- LiSr2CuO4 (I4/mmm): DFT (r2SCAN) ρ 4.89 g/cm³, decomposition energy (negative if stable) 2 meV atom⁻¹, cohesive energy 4.71 eV/atom
- InAs: InAs with 4 As added, in charge state +1, structure 863adc: PBEsol E$_{rel}$ (start = 0) -0.71 eV
- Li-Pt compound LiPt$_{2}$ (P6$_{3}$/mmc, No. 194), (0001)-oriented surface: DFT (PBE) surface energy γ 0.47 J/m^2
- MgZnO2 (C2/m), share: 38: HSE06 with 38% exact exchange HSE06 gap at a Fock exchange fraction of 38% 5.02 eV [measured: Mg0.5Zn0.5O (alloy): band gap = 4.5 eV (film)]
- barium rhodium antimonide BaRh$_{2}$Sb$_{2}$ (I4/mmm, No. 139): r²SCAN+rVV10 V/N 24.5 Å³ per atom
- NaBa3TaO6 (R-3c): DFT (r2SCAN) ρ 6.47 g/cm³, decomposition energy (negative if stable) -69 meV atom⁻¹, cohesive energy 5.91 eV/atom
- dissolved hydrogen in molybdenum containing 50 parts per million titanium and held at 100 °C and −1.5 GPa: PBE with harmonic transition-state theory and trapping (remark: positive pressure is hydrostatic tension) log10(D$_{app}$ [m²/s]) -8.871, log₁₀ of the permeability Φ in mol/(m·s·Pa^0.5) -17.63
- Si: silicon with 1 Ni, 1 P and 2 H added, and 2 Si removed, structure fb778c: PBEsol E$_{rel}$ (start = 0) -0.39 eV
- CsY2Pb2 (I4/mmm), (001) surface: DFT (PBE) surface energy γ 0.13 J/m^2
- cadmium metaphosphate (CdP$_{2}$O$_{6}$) (I$\bar{4}$, No. 82), ion: Mn2+: a hybrid's calculation of manganese's light (HSE06 ΔSCF on r²SCAN+U's structure, scaled to measurement) E$_{em}$(Mn²⁺) 2.42 eV
- orthorhombic perovskite calcium hafnate: r²SCAN+rVV10 computed minimum direct energy gap 5.04 eV
- CsAsO3 (R-3), (0001) surface: DD-RSH-CAM, with the vacuum from r²SCAN+rVV10 ionisation energy of the most stable surface (DD-RSH-CAM) 5.30 eV, EA (DD-RSH-CAM) -1.15 eV
- barium tantalum nitride Ba$_{3}$Ta$_{5}$N$_{10}$ (C2/m, No. 12): DFT (PBE) ρ 8.72 g/cm³, cohesive energy 6.54 eV/atom, density of states at the Fermi level 0.24 per eV per atom
- TmPtSn (P-62m): DFT (r2SCAN) (remark: 4f moments left out) magnetic moment per atom 0.00 Bohr magnetons per atom
- potassium copper mercury sulfide KCuHgS$_{2}$ (P2$_{1}$/m, No. 11): DFT (r2SCAN) E$_{form}$ -0.58 eV/atom
- barium nickel ruthenium arsenide BaNiRuAs$_{2}$ (P4/nmm, No. 129): r²SCAN+rVV10 V/N 20.5 Å³ per atom
- palladium gold titanium oxide PdAu$_{2}$TiO$_{6}$ (C2/m, No. 12): hybrid DFT (HSE06) computed minimum direct energy gap 2.92 eV
- lead zinc fluoride Pb$_{8}$Zn$_{3}$F$_{22}$ (P2$_{1}$/c, No. 14): DFT (r2SCAN) magnetic moment per atom 0.00 Bohr magnetons per atom
- calcium palladium hydride CaPdH (Cmcm, No. 63), (010)-oriented surface: DFT (r2SCAN) surface energy γ 0.57 J/m^2
- Ag on H on 2-plane Si on GaP(110): r²SCAN Schottky barrier height for electrons 0.894 eV
- Pd$_{3}$Rh on Rh/Au(111) at 50 °C and +1.4% strain: PBE M–CO stretching frequency of atop CO 482 cm-1, C–O stretching mode of atop-bound CO 2000 cm-1
- ordered Rb$_{0.5}$Na$_{0.5}$Li$_{2}$Sb (R$\bar{3}$m, No. 166): r²SCAN+rVV10 V/N 24.1 Å³ per atom
- neptunium telluride NpTe$_{2}$ (Immm, No. 71): DFT (r2SCAN) V/N 32.0 Å³ per atom
- fluorite-type barium bromide (Fm$\bar{3}$m, No. 225): r²SCAN+U ΔSCF Stokes shift of divalent europium 0.10 eV
- Heusler InPd$_{2}$Lu (Fm$\bar{3}$m, No. 225), (111)-oriented surface: DFT (r2SCAN) surface energy γ 1.46 J/m^2
- cadmium scandium oxide CdSc$_{2}$O$_{4}$ (Fd$\bar{3}$m, No. 227): DFT (r2SCAN) E$_{b}$ (hydrogenic donor) 29.35 meV, hydrogenic donor radius 15.9 Å, static dielectric constant for point-charge screening 15.3
- phosphorus oxynitride (PON) (I$\bar{4}$m2, No. 119): DFT (r2SCAN) E$_{form}$ -1.26 eV/atom [measured: PON (alloy, I-42d): formation enthalpy = -371.7 kJ/mol (298 K, high-temperature solution calorimetry in sodium molybdate melt)]
- RbBaSrPt (P3m1), (0001) surface: r²SCAN+rVV10 surface energy γ 0.22 J/m^2
- Th$_{16}$As$_{2}$O$_{29}$ (I$\bar{4}$2m, No. 121), temperature: 300: PET-MAD, anharmonic (SCPH), on a structure that the potential relaxed and DFT didn't lowest static mode wavenumber in the superlattice at 300 K from SCPH using a machine-learned force field -50 cm-1, lowest cell-doubling ω$_{static}$ (SCPH, 300 K, MLIP) -50 cm-1, static SCPH frequency of the lowest zone-center optical mode (when polar) at 300 K using an MLIP -32 cm-1, anharmonicity score σ^A with quantum zero-point fluctuations at 300 K from SCPH using an MLIP 0.35, anharmonicity measure σ^A at 300 K without zero-point motion (SCPH, machine-learned potential) 0.34
- Nb-Re compound NbRe$_{47}$ (P$\bar{6}$2m, No. 189): DFT (r2SCAN) E$_{form}$ 0.01 eV/atom
- beta-silicon carbide, (100)-oriented surface: r²SCAN+rVV10 (remark: may be polar) surface energy γ 3.78 J/m^2 [measured: SiC (phase not stated): mean surface energy = 2.8 J/m² (ceramic)]
- defect chalcopyrite cadmium thioaluminate, ion: Mn2+: r²SCAN+U, scaled to measurement r²SCAN+U emission energy E$_{em}$ of Mn²⁺ 2.13 eV